Computed values

RuNi3TmB4 (space group Pmn2_1, orthorhombic) by PBE → calculated density 8.74 g/cm³, E_hull (compound itself excluded from the hull) 48 meV/atom, DOS at the Fermi level 0.39 per eV per atom
Y2Si2O7 (space group P4_12_12, tetragonal) by r2SCAN → V/N 12.2 Å3/atom [experiment: Y2Si2O7 (C2/m): volume = 12.91 Å³/atom (100 K, diffraction)]
Al4RbCs3Cl16 (space group P-4, tetragonal) by r2SCAN → ΔHf -2.06 eV/atom
La6O5I6 (space group Pmm2, orthorhombic) by r2SCAN+rVV10 → magnetic moment 0.00 Bohr magnetons per atom
Mn2YCP (space group Cmcm, orthorhombic) by r2SCAN → largest atom-resolved magnetic moment 2.40 Bohr magnetons, saturation magnetisation μ_0M_s 0.00 T, absolute spin polarisation at the Fermi level 0.0 %, E(lowest non-FM order) − E(FM) -120 meV per magnetic atom
RuSe2 (space group Pa-3, cubic) by PBE → magnetic moment 0.00 Bohr magnetons per atom
Gd2O2(SO4) (space group C2/c) by r2SCAN → largest atom-resolved magnetic moment 6.86 Bohr magnetons, saturation magnetisation μ_0M_s 0.00 T, E(lowest non-FM order) − E(FM) -4 meV per magnetic atom
AlTaCo2 (space group Fm-3m, cubic), compare: mixture by LDA → LDA equilibrium volume 12.36 Å3/atom, E_form calculated within the LDA -0.493 eV/atom, largest atomic magnetic moment in the local density approximation 0.68 Bohr magnetons
Rb5S2Cl (space group P2_1/c, monoclinic) by HSE06, on r2SCAN+rVV10's cells → linear pressure coefficient of Eg from HSE06 124 meV per GPa, HSE06 band gap volume deformation potential -1.53 eV
Cd2CeF8 (space group I-42m, tetragonal) by r2SCAN → G 26 GPa, Young's modulus of elasticity 72 GPa
CrMoB4 (space group P6_3mc, hexagonal) by r2SCAN → largest atom-resolved magnetic moment 0.38 Bohr magnetons, saturation magnetisation μ_0M_s 0.00 T, absolute spin polarisation at the Fermi level 0.0 %, E(lowest non-FM order) − E(FM) -3 meV per magnetic atom
BiAgSeBr2 (space group C2/m, monoclinic) by HSE06+D3 → V/N 26.8 Å3/atom